Simulation summary

formula & symmetry & case & experimental value & method & result \\
\hline
LiSbOSe & R3m, No. 160 & - & - & PBEsol & unit cell dimension a 3.654 Å; c 17.56 Å; mass per unit volume 5.490 g/cm^3; average nearest-neighbor distance 2.470 Å \\
Ta3Nb3C2N4 & Pm, No. 6 & (010)-plane biaxial strain: -1% & - & PBE & unit cell dimension a 5.171 Å; cell length b 5.894 Å; c 5.247 Å; mass per unit volume 10.75 g/cm^3; average nearest-neighbor distance 2.088 Å; minimum first-shell coordination distance d_min of Ta 2.030 Å \\
Ta2Nb2VMoN6 & P-6, No. 174 & +2% axial strain in the [0001] direction & - & r²SCAN & unit cell dimension a 5.135 Å; c 5.844 Å; mass per unit volume 9.689 g/cm^3; average nearest-neighbor distance 2.059 Å; minimum first-shell coordination distance d_min of Nb 2.160 Å; maximum first-shell Nb–neighbour separation r_max 2.179 Å \\
BaPbZr2O6 & Pmm2, No. 25 & (001)-plane biaxial strain: +3% & - & r²SCAN & unit cell dimension a 4.314 Å; cell length b 8.621 Å; c 4.143 Å; mass per unit volume 6.713 g/cm^3; average nearest-neighbor distance 2.221 Å; minimum first-shell coordination distance d_min of Ba 2.945 Å \\
NbWS2Te2 & P-6m2, No. 187 & - & - & r2SCAN+rVV10 & unit cell dimension a 3.331 Å; c 13.74 Å; mass per unit volume 7.494 g/cm^3; average nearest-neighbor distance 2.618 Å; minimum first-shell coordination distance d_min of S 2.448 Å; maximum first-shell S–neighbour separation r_max 2.448 Å \\
NaNCO & R3m & - & a = 3.576, c = 15.1 Å, density 1.937 g/cm³ (F5_1 type) & PBE & unit cell dimension a 3.682 Å; c 15.19 Å; mass per unit volume 1.816 g/cm^3; average nearest-neighbor distance 1.522 Å; minimum first-shell coordination distance d_min of N 1.194 Å; maximum first-shell N–neighbour separation r_max 1.194 Å \\
Mn2Fe2PdNi3 & Pmmm & +0.75% uniaxial strain along [010] & - & PBE & unit cell dimension a 3.534 Å; cell length b 3.804 Å; c 7.441 Å; mass per unit volume 8.369 g/cm^3; average nearest-neighbor distance 2.534 Å; minimum first-shell coordination distance d_min of Ni 2.500 Å \\
Ni4SiPd3 & Pm & no spin & - & PBEsol & unit cell dimension a 4.641 Å; cell length b 4.118 Å; c 5.100 Å; mass per unit volume 9.977 g/cm^3; average nearest-neighbor distance 2.407 Å \\
Cs4HfSnCl12 & R-3m, No. 166 & - & - & PBEsol & unit cell dimension a 7.315 Å; c 35.81 Å; mass per unit volume 3.764 g/cm^3; average nearest-neighbor distance 2.717 Å \\
Cd4S3Se & R3m, No. 160 & (0001)-plane biaxial strain: +1% & - & PBE & unit cell dimension a 4.283 Å; c 82.52 Å; mass per unit volume 4.750 g/cm^3; average nearest-neighbor distance 2.586 Å; minimum first-shell coordination distance d_min of S 2.568 Å; maximum first-shell S–neighbour separation r_max 2.597 Å \\
HfZrAs2Br2 & - & sheet & - & PBE & unit cell dimension a 3.587 Å; cell length b 6.606 Å; average nearest-neighbor distance 2.690 Å; distance between the outermost atomic planes 3.558 Å \\
orthorhombic InS & Pnnm & -0.75% biaxial strain in the (001) plane & InS (Pnnm): a = 4.443, b = 10.642, c = 3.94 Å (diffraction, on the paper's own axes); unstrained InS (orthorhombic, Pnnm): density 5.2 g/cm³ (298 K) & PBEsol & unit cell dimension a 4.324 Å; cell length b 10.62 Å; c 3.968 Å; mass per unit volume 5.352 g/cm^3; average nearest-neighbor distance 2.508 Å; minimum first-shell coordination distance d_min of In 2.508 Å \\
RuCS & Pmn21, No. 31 & (100)-plane biaxial strain: -2.4% & - & PBE & unit cell dimension a 2.906 Å; cell length b 5.310 Å; c 4.482 Å; mass per unit volume 6.969 g/cm^3; average nearest-neighbor distance 1.836 Å; minimum first-shell coordination distance d_min of S 1.737 Å \\
4H-SiC & P63mc, No. 186 & under 15 GPa pressure & SiC (4-layer polytype, P63mc) at ambient pressure: density 3.21 g/cm³ (ceramic, sintered, mixed 4H/6H, powder with 0.6 wt% O); SiC (4H, P63mc) at ambient pressure: a = 3.073, c = 10.115 Å & PBE & unit cell dimension a 3.031 Å; c 9.918 Å; mass per unit volume 3.376 g/cm^3; average nearest-neighbor distance 1.855 Å; minimum first-shell coordination distance d_min of Si 1.854 Å; maximum first-shell Si–neighbour separation r_max 1.865 Å \\
SnSeS & Imma & - & - & PBEsol & unit cell dimension a 7.394 Å; cell length b 7.633 Å; c 10.53 Å; mass per unit volume 5.133 g/cm^3; average nearest-neighbor distance 2.624 Å \\
D022 VAl3 & - & (001)-plane biaxial strain: +1.2% & unstrained VAl3 (D0_22, I4/mmm): a = 3.78, c = 8.33 Å & r²SCAN & unit cell dimension a 3.787 Å; c 8.199 Å; mass per unit volume 3.725 g/cm^3; average nearest-neighbor distance 2.678 Å; minimum first-shell coordination distance d_min of Al 2.678 Å; maximum first-shell Al–neighbour separation r_max 2.790 Å \\
NaCrO2 & C2/m, No. 12 & under 4 GPa pressure & - & PBEsol & unit cell dimension a 4.992 Å; cell length b 2.959 Å; c 5.536 Å; mass per unit volume 4.574 g/cm^3; average nearest-neighbor distance 2.067 Å; minimum first-shell coordination distance d_min of O 1.991 Å \\
NiAs-type TiTe & - & - & a = 3.83, c = 6.39 Å (NiAs type (B8)) & PBE & unit cell dimension a 3.672 Å; c 7.276 Å; mass per unit volume 6.858 g/cm^3; average nearest-neighbor distance 2.794 Å \\
InGa5Te5Se & - & sheet & - & PBE & unit cell dimension a 4.126 Å; cell length b 23.90 Å; average nearest-neighbor distance 2.601 Å; distance between the outermost atomic planes 5.452 Å; minimum first-shell coordination distance d_min of Te 2.683 Å; maximum first-shell Te–neighbour separation r_max 2.852 Å \\
Pb2SnTiO6 & Fm-3m & at 3 GPa & - & PBEsol & unit cell dimension a 7.953 Å; mass per unit volume 8.940 g/cm^3; average nearest-neighbor distance 2.124 Å \\
Ti3Nb2N5 & R-3m, No. 166 & - & - & LDA & unit cell dimension a 2.991 Å; c 37.20 Å; mass per unit volume 6.905 g/cm^3; average nearest-neighbor distance 2.109 Å; minimum first-shell coordination distance d_min of N 2.087 Å; maximum first-shell N–neighbour separation r_max 2.178 Å \\
Sr2SnTiO6 & P4/mmm & started as P4/mmm & - & r²SCAN & unit cell dimension a 3.999 Å; c 7.966 Å; mass per unit volume 5.708 g/cm^3; average nearest-neighbor distance 2.131 Å; d_min(Sn–any atom) 1.999 Å \\
InGaN2 & R-3m, No. 166 & under 8 GPa pressure & - & PBEsol & unit cell dimension a 3.099 Å; c 15.27 Å; mass per unit volume 8.336 g/cm^3; average nearest-neighbor distance 2.162 Å; minimum first-shell coordination distance d_min of Ga 2.127 Å; maximum first-shell Ga–neighbour separation r_max 2.127 Å \\
Ge3Si3N8 & C2, No. 5 & (010)-plane biaxial strain: +1.5% & - & PBE & unit cell dimension a 9.604 Å; cell length b 6.603 Å; c 6.745 Å; mass per unit volume 4.505 g/cm^3; average nearest-neighbor distance 1.786 Å; minimum first-shell coordination distance d_min of N 1.751 Å \\